Simulation summary

crystal	space group	case	theory	result	observed
M'-lutetium tantalate	P2/c	-	HSE06	calculated band gap 5.74 eV	-
TiFeSn	F-43m	-	r2SCAN, from the Fermi surface	mean plasma frequency 3.34 eV	-
OsRhAl2	Fm-3m	-	phonons alone in PBEsol, at 300 K	electronic mean free path ℓ at T = 300 K 39.5 nm	-
orthorhombic magnesium hexafluorosilicate	Imma	-	r2SCAN+rVV10	low-frequency dielectric constant 4.1	-
cubic CaGa7	Fm-3m	-	PBEsol	net magnetization 0.00 μB per atom	-
orthorhombic LiMg3SiAs	Pmm2	-	a calculation of effective masses (r2SCAN on HSE06's structure, without spin-orbit coupling)	depth of the highest opposite-spin valence state below the valence band maximum 0.00 eV; direction-averaged effective mass of electrons or holes, whichever is heavier (r2SCAN) 0.42 m0	-
SnTa2O6	P-31m	-	r2SCAN+rVV10	cell volume per atom 13.8 A^3/atom	SnTa2O6 (Cc): volume 12.85 Å³/atom (diffraction)
tetragonal Li2SrGe2	I4/mmm	-	linear response in r2SCAN	r2SCAN electron-phonon coupling strength 0.32	-
rhombohedral AuScO2	R-3m	temperature: 300	Boltzmann equation in PET-MAD, on a structure that the potential relaxed and DFT didn't	κ_C/(κ_P + κ_C) at 300 K (phonon BTE, ML potential) 1 %; four-phonon scattering rate normalized to the total rate for heat-carrying phonons at 300 K (BTE with MLP force constants) 13 %; κ-weighted median phonon MFP (MLIP, BTE, 300 K) 46.1 nm	-
monoclinic KAu(IO3)4	C2	-	r2SCAN	ρ 5.31 g/cm^3; E_compound − E_competing phases -6 meV atom⁻¹; cohesion energy 2.87 eV per atom	-
tetragonal LiSnSb	P4/nmm	-	r2SCAN	plasmonic quality factor −ε_1/ε_2 at 300 nm 0.64; optical reflectivity at a wavelength of 300 nm 49 %; luminous transmittance in daylight (10 nm film) 17 %	-
orthorhombic Rb2NaInO3	Cmme	-	a calculation of effective masses (r2SCAN on HSE06's structure, without spin-orbit coupling)	effective hole mass m_h* along the direction of smallest mass 3.38 m0; highest hole effective mass in any crystal direction 6.17 m0; splitting between the top two valence bands at the VBM 0.12 eV; closest approach in energy of the next band to the lowest conduction band in the vicinity of the CBM 2.62 eV; closest approach in energy of the top valence band to the next lower band around the VBM 0.00 eV	-
orthorhombic CdGeSeBr2	Cmcm	-	r2SCAN	formation energy -0.66 eV per atom	-
orthorhombic Sr2Pd2N	Pmmm	-	r2SCAN	largest site-resolved magnetic moment 0.06 Bohr magnetons; magnetisation μ_0M 0.02 T; unsigned degree of spin polarisation at E_F 10 %	-
tetragonal YbCoGa5	P4/mmm	-	PBEsol	ρ_max/ρ_min over crystal directions 1.81; ρ_el-ph (T = 300 K, lowest-resistivity direction) 10.77 uOhm cm; line resistivity at 8 nm linewidth and 300 K (square cross-section) 22.7 uOhm cm; Drude transport lifetime τ_tr at T = 300 K 21.8 fs; DFT-PBEsol intraband plasma frequency 4.21 eV; phonon-limited electrical resistivity at 77 K from the Ziman formula 2.07 uOhm cm	-
hexagonal antiperovskite Ba3SbN	-	-	r2SCAN+rVV10	conduction-band density of states effective mass 0.75 m0; electron effective mass in the lightest direction 0.31 m0; m*_e along the heaviest axis 1.36 m0; interband spacing to the next-higher band at the electron band edge 0.00 eV; density of states effective mass of holes m_dh 0.33 m0; effective hole mass m_h* along the direction of smallest mass 0.19 m0	-